Calculated properties

Ga2Cu2La (space group No. 129), on the lattice of LaIr2Ga2
functional: r²SCAN
DOS near EF (about ±0.2 eV): 0.600 states/eV per atom

CO2 (space group Pa-3), at 1.5 GPa
functional: LDA
average volume per atom: 11.5 Å³/atom
measured: CO2 (Pa-3) at ambient pressure: volume 14.82 Å³/atom (150 K, diffraction)

hcp Ni
functional: CHGNet 0.3.0 (machine-learned potential)
G_VRH: 79.48 GPa
E_Hill: 213.2 GPa
energy relative to fcc: 3.04 meV atom⁻¹
polycrystalline Poisson's ratio ν (Hill average): 0.341
longitudinal wave speed cL in a polycrystal: 6.027 km s⁻¹
vt (polycrystal): 2.959 km s⁻¹
measured: Ni (Fm-3m): shear modulus 79.3 GPa (polycrystal), Young's modulus 210 GPa (298 K), longitudinal speed of sound 6040 m/s (298 K), transverse speed of sound 3 km/s (isotropic); Ni (phase not stated): Poisson's ratio 0.31 (298 K, typical handbook value, wrought metal)

MoTiS2Te2 (space group P-6m2)
functional: rev-vdW-DF2
DOS near EF (about ±0.2 eV): 0.721 states/eV per atom
near-EF spin polarization: 24.80 %
highest spin moment of any atom: 0.172 μ_B

Pd8Mn (space group No. 139), no spin
functional: r²SCAN
average volume per atom: 14.5 Å³/atom

Rh2La2SiGeN2 (space group No. 74), at 2.5 GPa
functional: PBEsol
DOS near EF (about ±0.4 eV): 0.371 states/eV per atom

Sn5GeSi4 (space group Cm)
functional: MACE-MPA-0 (machine-learned potential)
average volume per atom: 27.5 Å³/atom

Ni2Rh5 (space group No. 139)
functional: PET-OMat-S (machine-learned potential)
remark: without LO-TO splitting
maximum zone-center phonon frequency (no LO-TO splitting): 247 cm-1

hexagonal ZrO
functional: MGGAC
calculated bandgap: 0.00 eV

Ti3C (space group No. 62)
functional: PET-OMat-S (machine-learned potential)
E_f: -0.39 eV per atom

Bi3AsS3Te3 (space group No. 6)
functional: rev-vdW-DF2
remark: doubtful: the gap is so narrow that the bands may be inverted
directionally averaged hole effective mass (harmonic mean): 0.188 m0

Mg7CdS6Se2 (space group No. 156), +3% biaxial strain in the (0001) plane
functional: HSE06
strain along the (0001) plane normal: -2.305 %

Fe2Zr2Ta3 (space group No. 12), -2.4% biaxial strain in the (001) plane
functional: PET-OMAD-S (machine-learned potential)
average volume per atom: 16.6 Å³/atom

AlCo6 (space group No. 148), at 3 GPa
functional: r²SCAN
average volume per atom: 11.1 Å³/atom

Sc4SbS2 (space group Cmcm)
functional: vdW-DF-cx
DOS near EF (about ±0.4 eV): 0.606 states/eV per atom

Au2TiF6 (space group P-31m)
functional: PBEsol
crystal density: 7.457 g/cm^3
average nearest-neighbour interatomic distance: 2.019 Å
cell parameter a: 4.926 Å
c-axis length: 5.889 Å
average Au-site bond length (6 nearest neighbors): 2.506 Å